First-principles data

crystal	symmetry	system	functional	remark	result	experimental value
Be<sub>4</sub>K<sub>4</sub>AsP<sub>3</sub>	No. 44	-	DFT (LDA)	-	formation energy from the elements -0.46 eV atom⁻¹	-
Tl<sub>2</sub>TeSeO<sub>6</sub>F<sub>2</sub>	No. 6	-	TASK	-	harmonic average of the effective mass of holes over crystal directions 1.468 m_0	-
ZnCa<sub>2</sub>O<sub>3</sub>	No. 164	-	DFT-PBEsol	-	static dielectric constant ε<sub>0</sub> 22.6	-
Ni<sub>2</sub>PdCo	No. 160	(0001) biaxial strain, ε = +2.4%	DFT-HSE06	-	near-Fermi-level density of states (DOS, window half-width ≈ 0.2 eV) 0.354 states/eV per atom; DOS spin polarization near E<sub>F</sub> -29.43 %; largest atomic spin magnetic moment 2.282 Bohr magnetons; E<sub>strained</sub> − E<sub>unstrained</sub> -54.41 meV atom⁻¹; direction-averaged in-plane stress σ<sub>ip</sub> (positive for tension) 4.332 GPa	-
GaIn<sub>3</sub>As<sub>2</sub>Sb<sub>2</sub>	No. 8	-	DFT-r2SCAN	-	atomic volume 30.2 A^3/atom	-
HgMg<sub>6</sub>Se<sub>3</sub>Te<sub>4</sub>	No. 160	-	MACE-MPA-0 (machine-learned potential)	-	formation energy from the elements -0.91 eV atom⁻¹	-
Cu<sub>4</sub>Li<sub>2</sub>Pt	No. 139	-	MACE-MPA-0 (machine-learned potential)	-	formation energy from the elements -0.13 eV atom⁻¹	-
CuSiO<sub>3</sub>	No. 51	uniaxial ε_[010] = +3%, ε<sub>⊥</sub> = 0	HSE06+D3(BJ)	not the ground state	computed band gap 3.85 eV	unstrained CuSiO3 (dehydrated dioptase, R-3): band gap 3.52 eV (powder, 300 K, UV-VIS reflectance)
NaSr2NSe	P4/mmm	-	CAM-B3LYP	-	computed lowest direct band-gap energy E<sub>dir</sub> 3.680 eV; median photon energy hν for optical transitions 8.913 eV	-
Mg2HgZnS4	P3m1	-	DFT-HSE06	without LO-TO splitting	highest phonon wavenumber at q = 0 (without LO–TO splitting) 383 cm-1	-
AgAlSe2	P-4m2	-	SG4	-	atomic volume 24.0 A^3/atom	AgAlSe2 (I-42d): volume 23.83 Å³/atom (diffraction)
Ni<sub>4</sub>Cr	No. 87	-	PET-OMat-S (machine-learned potential)	-	elastic stiffness c44 148.9 GPa; maximum phonon frequency at Γ (simulation cell) 283.2 cm-1; ν<sub>H</sub> 0.284; longitudinal sound speed in the polycrystalline material 6.255 km/s; polycrystalline transverse sound velocity 3.434 km/s; Debye temperature from elastic wave velocities 515.8 K	-